First-principles data

C1 V2 (space group P-3m1), -2.4% [0001] uniaxial strain by r²SCAN => average volume per atom 10.6 Å^3/atom [measured: unstrained C1 V2 (Pbcn): volume = 10.99 Å³/atom (diffraction)]
Ag3 Co4 (space group R-3m) by r²SCAN => average volume per atom 13.7 Å^3/atom
Fe2 Ir2 Pd3 (space group R3m) by MACE-MPA-0 (machine-learned potential) => average volume per atom 14.3 Å^3/atom
rhombohedral S (space group R-3), at a pressure of 4 GPa by rev-vdW-DF2 => average volume per atom 19.1 Å^3/atom [measured: S (R-3) at ambient pressure: volume = 23.56 Å³/atom (183 K, diffraction)]